Task: estimate the r2SCAN result for Ba3Al2As4 [Pnma].
Answer: static relative permittivity 18.4

Experimentally, TlBr (Pm-3m) has a static permittivity of 30.6 (290 K).
Task: estimate the r2SCAN+rVV10 result for orthorhombic TlBr [No. 63].
Answer: static relative permittivity 19.5

Q: What does r2SCAN+rVV10 give for rhombohedral LiAl(BF₄)F₃ [No. 146]?
A: The static relative permittivity is 5.4.

Q: What does r2SCAN give for rhombohedral NaZn₄P₃ [No. 166]?
A: The static relative permittivity is 30.8.

Q: What does r2SCAN+rVV10 give for rhombohedral NaBe₄P₃ [No. 166]?
A: The static relative permittivity is 15.3.

Q: What does r2SCAN give for monoclinic AlTaO₄ [No. 12]?
A: The static relative permittivity is 11.1.

Task: estimate the PBEsol result for monoclinic NaAsS₂ [No. 15].
Answer: static relative permittivity 34.8

Task: estimate the r2SCAN result for NaAuF4 [P4/mcc].
Answer: static relative permittivity 5.4